Calculated properties

| Compound | Space group | System | Method | Remark | Result | lab value |
|---|---|---|---|---|---|---|
| tetragonal PbTiO3 | P4mm | - | DFT-PBE | - | calculated band gap 1.92 eV | - |
| V2Mn4O9 | P-3c1, #165 | - | PBE+U | - | largest spin moment on one atom 4.560 μB | - |
| ordered Sn0.5GeSi1.5N4 | Pm, #6 | - | DFT-PBEsol | doubtful | hole mass (harmonic mean over directions) 1.580 m_e | - |
| Ca2N | R-3m, #166 | - | PET-OMAD-S (machine-learned potential) | - | volume 24.8 Å³ per atom | volume 24.02 Å³/atom (298 K, diffraction) |
| high-temperature clinoenstatite (MgSiO3) | C2/c, #15 | +1% [001] uniaxial strain | DFT-PBE | - | energy relative to the unstrained cell 0.555 meV/atom; uniaxial stress, positive in tension 1.748 GPa | - |
| W2Ta | Fmmm, #69 | -2% [100] uniaxial strain | DFT-PBEsol | - | longest distance from Ta to its first shell of neighbours 2.775 Å; mean transverse strain 0.627 % | - |
| ordered Sn0.25Ge0.5Si0.25O2 | Pm, #6 | uniaxial ε_[010] = -4.5%, ε⊥ = 0 | DFT-PBEsol | - | mean electron mass 0.31 electron masses | - |
| MoNa2O4 | Cmcm, #63 | lattice parameters set to Na2CrO4 values | DFT (r2SCAN) | - | calculated band gap 4.63 eV | unstrained MoNa2O4 (Fd-3m): optical gap 4.57 eV (absorption edge from [F(R)hv]^2 plot, UV-Vis diffuse reflectance) |